* pyroxene-type BiGaO3: r²SCAN+rVV10 density 7.93 g/cm3, energy above the convex hull of competing phases 16 meV per atom, crystal binding energy relative to isolated atoms 4.57 eV/atom
* MgAu3 (P63/mmc): r2SCAN V/N 17.3 Å³ per atom [lab value: MgAu3 (Cmcm): volume 16.92 Å³/atom (diffraction)]